orthorhombic Y211 (BaY$_2$CuO$_5$) in Pnma by r2SCAN → spin contribution to the Cu magnetic moment 0.63 μB [expt.: ordered moment = 0.55 μB (orthorhombic Pnma, for Cu, neutron diffraction)]
rhombohedral CuSiO$_3$·H$_2$O in R$\bar{3}$ by LDA → spin contribution to the Cu magnetic moment 0.53 μB